tetragonal GeBiSbTe4 (I-4m2, no. 119)
functional: DFT-LDA
V/N: 31.2 Å³/atom

TiSnSe4 (P3m1), +1.5% uniaxial strain along [0001]
functional: PBE+D3(BJ)
remark: without LO-TO splitting
highest optical phonon frequency at Γ: 271 cm^-1

B1 gallium monoarsenide
functional: MACE-MPA-0 (machine-learned potential)
V/N: 19.0 Å³/atom
lab value: GaAs (F-43m): volume 22.59 Å³/atom (diffraction)

HfSiO4 (P-421m), at 10 GPa
functional: WC
calculated energy band gap: 3.07 eV
lab value: HfSiO4 (amorphous) at ambient pressure: band gap 6.0 eV

Ag5CuSn2 (Pmm2), +3% uniaxial strain along [100]
functional: SevenNet-l3i5 (machine-learned potential)
strain energy E_s: 1.673 meV atom⁻¹
stress along the uniaxial loading direction (positive for tension): 0.882 GPa

tetragonal ordered Sn0.1Si0.9 (I-4, no. 82)
functional: GFN1-xTB (tight binding)
lowest optical phonon frequency at Γ (imaginary shown as negative): 98.92 cm^-1

Sr2TiHfO6 (I4/m)
functional: revPBE
remark: doubtful
electron effective mass m*: 0.83 m0

monoclinic NbTi2VO8 (Cm, no. 8)
functional: r²SCAN
maximum local spin moment: 1.740 Bohr magnetons

hexagonal LaFe3Si2 (P6/mmm, no. 191), spins alternating (0001) planes
functional: GGA-PBE
lattice parameter a: 5.304 angstrom
unit-cell edge length c: 3.702 angstrom
crystal density: 6.676 g/cc
mean nearest-neighbour (NN) spacing: 2.512 angstrom

chalcopyrite AgInSe2 (I-42d)
functional: PET-OMat-S+D3(BJ) (machine-learned potential)
V/N: 27.8 Å³/atom
lab value: volume 27.00 Å³/atom (diffraction)

rock salt lithium chloride (Fm-3m, no. 225)
functional: GGA-PBEsol
total (electronic + ionic) dielectric constant: 11.5
lab value: static permittivity 12 (table mostly at 300 K)

InGa5P6 (Cm)
functional: PBE+rVV10L
remark: doubtful: it includes the strain energy of another functional's geometry
heat of formation: -0.36 eV/atom